[DFT-PBEsol] full-Heusler Fe2TiSi, (331) slab, non-spin-polarized: surface energy = 3.27 J/m2
[DFT-r2SCAN] trigonal Ni4Al7Se2 [P-3m1]: enthalpy of formation = -0.61 eV per atom
[DFT-r2SCAN] Y3InS6 [Ia-3]: mass density = 3.81 g cm⁻³, energy above the convex hull of competing phases = 38 meV per atom, atomisation energy per atom = 5.21 eV per atom
[DFT-r2SCAN] Zr3N4 [C2/c]: G-modulus = 88 GPa, tensile modulus = 229 GPa [experimental value: Zr3N4 (Pnma): Young's modulus = 171.5 GPa (film, mean of five paired hardness and modulus readings)]
[DFT-r2SCAN] orthorhombic La2Pd [Pnma]: mass density = 7.27 g cm⁻³, energy above the convex hull of competing phases = 24 meV per atom, atomisation energy per atom = 4.55 eV per atom, D(E_F) = 1.04 per eV per atom
[r2SCAN+U] rhombohedral PdTiO3 [R-3]: mean atomic volume = 11.3 Å^3/atom
[DFT-r2SCAN] cubic Sc15Ru8Pt8Si [F-43m], (110) slab: surface energy = 1.83 J/m2
[PET-MAD, by classical dynamics at 300 K] monoclinic zirconium oxide [P2_1/c], temperature: 1000: linear expansion coefficient α at 300 K from uMLIP molecular dynamics = 8.3 10⁻⁶/K
[DFT-HSE06] rhombohedral Ti3Te2O12 [R-3]: calculated E_g (direct) = 4.65 eV, calculated band-gap energy (incl. SOC) = 4.63 eV, mass density = 3.49 g cm⁻³, energy above the convex hull of competing phases = -2 meV per atom
[r2SCAN+U] monoclinic Ni2TiSi2O8 [P2_1/c], element: Li: average binding energy of interstitial Li = 2.84 eV, average lithium insertion voltage = 2.84 V, relative volume change on filling with lithium = 1.0 %, ΔE vs. competing phases (Li-filled host) = 94 meV per atom
[DFT-r2SCAN] cubic InSi23 [Pm-3n]: net magnetic moment μ = 0.00 μB/atom
[r2SCAN+D4] trigonal ScTe2 [P-3m1]: energy above the convex hull of competing phases = 163 meV per atom